First-principles data

Calculations on TaPO5 (space group C2/c, #15) (ε_biax = -3.6% in the (100) plane) with HSE06@PBE yield a calculated energy gap of 5.7 eV.

With PBEsol, we obtain for FeZnLaO4 (space group R3m, #160) (lattice parameters set to LuZnFeO4 values) a calculated energy gap of 0.0 eV.

Calculations on Hf3TiO8 (space group P-4m2) (at 16 GPa) with PBE yield a calculated energy gap of 2.4 eV.

With PBEsol, we obtain for Al4Sr (space group I4/mmm, #139) (+3% (110) biaxial strain, out-of-plane dimension fixed) a calculated energy gap of 0.0 eV.

With PBE+D3(BJ), we obtain for ordered W0.25Mo0.75SSe (space group Pm, #6) (ε_biax = -3% in the (001) plane) a calculated energy gap of 0.8 eV.

Experiment gives unstrained SrTiO3 (perovskite, Pm-3m) a band gap of 3.25 eV (indirect). With PBEsol, we obtain for cubic strontium titanium trioxide (ε_[111] = +1.5%, uniaxial) a calculated energy gap of 1.7 eV.

With HSE06, we obtain for SnSi7 (space group P-43m) a calculated energy gap of 0.9 eV.

With LDA, we obtain for Ge2Sb2Se2Te3 (space group Cm, #8) (ε_biax = +4.5% in the (001) plane) (remark: doubtful) a calculated energy gap of 0.0 eV.

With PBE, we obtain for ordered In1.5Ga1.5N2As (space group Cm, #8) (ε_biax = +3% in the (001) plane) a calculated energy gap of 0.0 eV.

Calculations on AgW3Ta (space group Cm, #8) (ε_[001] = +1%, uniaxial) with r2SCAN yield a calculated energy gap of 0.0 eV.

Measurements on CdBr2 (R-3m) find a band gap of 4.5 eV. Calculations on CdCl2-type cadmium dibromide (space group R-3m, #166) with HSE06@PBE yield a calculated energy gap of 3.8 eV.

Calculations on WTiZnO6 (space group Cm, #8) with PBE yield a calculated energy gap of 2.7 eV.

With LDA, we obtain for NbTi3ZrN5 (space group I4mm, #107) (ε_biax = -3% in the (001) plane) a calculated energy gap of 0.0 eV.

Calculations on ordered K0.5Na0.5HTe (space group Pm, #6) (ε_[010] = +3.6%, uniaxial) with PBE yield a calculated energy gap of 2.1 eV.

With rev-vdW-DF2, we obtain for AgNi2Co3 (space group P-3m1, #164) (lattice parameters set to Co3Ni2Cu values) a calculated energy gap of 0.0 eV.

Calculations on SnBi2Te4 (space group I-4m2) (+1% uniaxial strain along [001], other dimensions held) with HSEsol yield a calculated energy gap of 0.0 eV.

Experiment gives MgCNi3 (Pm-3m) a band gap of 0 eV (perovskite, a metal, no gap). With AM05, we obtain for antiperovskite MgCNi3 a calculated energy gap of 0.0 eV.

Calculations on ScTlK2Br6 (space group Fm-3m, #225) (at p = 2 GPa) with r2SCAN yield a calculated energy gap of 2.7 eV.

With PBE, we obtain for MoNbN (space group P3m1) (on the lattice of TaNbN) a calculated energy gap of 0.0 eV.

With PBEsol, we obtain for tetragonal lanthanum oxide chloride (ε_biax = +3% in the (001) plane) a calculated energy gap of 4.2 eV.

As measured, BiI (C2/m) has a band gap of 0.17 eV (roughly, a direct gap, at 80 K, by angle-resolved photoemission, on a single crystal). Calculations on α-bismuth(I) iodide with optB88-vdW yield a calculated energy gap of 0.6 eV.

In the lab, ZnGeN2 (Pna21) shows a band gap of 3.3 eV (approximate value). With r²SCAN+rVV10, we obtain for zinc germanium dinitride (space group R3m, #160) a calculated energy gap of 0.0 eV.

In experiments on SnO2 (phase not stated) at ambient pressure, the band gap is 3.6 eV (bulk, approximate). Calculations on anatase-type SnO2 (space group I41/amd) (at 9 GPa) with LDA yield a calculated energy gap of 1.9 eV.

With PBE, we obtain for Mg7Se2Te5 (space group R3m, #160) a calculated energy gap of 1.8 eV.

Calculations on a 2D slab of moly disulfide with PBE yield a calculated energy gap of 1.7 eV.

Calculations on AlInO3 (space group C2/m, #12) with PBEsol yield a calculated energy gap of 2.5 eV.

Calculations on InSc5N6 (space group C2/m, #12) with LDA yield a calculated energy gap of 0.6 eV.

In the lab, unstrained ZrO2 (tetragonal, P42/nmc) shows a band gap of 5.8 eV. Calculations on ZrO2 (space group P42/nmc) (+3% biaxial strain in the (001) plane, other dimensions held) with GW (G0W0 from PBEsol) yield a calculated energy gap of 5.0 eV.

Calculations on ordered In1.5Ga0.5S3 (space group R3, #146) (ε_biax = -3% in the (0001) plane) with HSEsol yield a calculated energy gap of 1.4 eV.

As measured, Cs2TiCl6 (Fm-3m) has an optical gap of 2.54 eV (film, optical absorption onset). Calculations on Cs2TiCl6 (space group Fm-3m) with r2SCAN yield a calculated energy gap of 2.7 eV.

Experimentally, SnS (phase not stated) has a band gap of 1.11 eV (single crystal, 77 K, indirect, infrared transmission). With HSE06@PBE, we obtain for beta-stannous sulfide a calculated energy gap of 0.7 eV.

With BLYP, we obtain for Ni9Fe2Mn (space group Cmmm, #65) (ε_biax = +1.6% in the (001) plane) a calculated energy gap of 0.0 eV.